At the hybrid DFT (HSE06) level, Zn2SiO4 (space group I-42d) shows a volume of 11.4 Å³/atom. In the lab, Zn2SiO4 (R-3) shows a volume of 12.42 Å³/atom (diffraction). According to r2SCAN+rVV10, Br6HgTl4 (space group P4/mnc) has a volume of 31.0 Å³/atom. In the lab, it shows a volume of 32.29 Å³/atom (diffraction). According to r2SCAN+rVV10, CsScPt4P2 (space group P4/mmm) has a volume of 21.8 Å³/atom. According to DFT (r2SCAN), H4K4PdTe (space group P4/mmm) has a volume of 26.7 Å³/atom. According to DFT (r2SCAN), CuHSnTh (space group P3m1) has a volume of 18.1 Å³/atom. At the HSE06+D3 level, BrClHSc (space group Cmc2_1) shows a volume of 17.5 Å³/atom. At the r2SCAN+rVV10 level, Au3Sc2InO6 (space group P63/mcm) shows a volume of 14.0 Å³/atom. At the r2SCAN+rVV10 level, In4Sn (space group R-3m) shows a volume of 26.0 Å³/atom.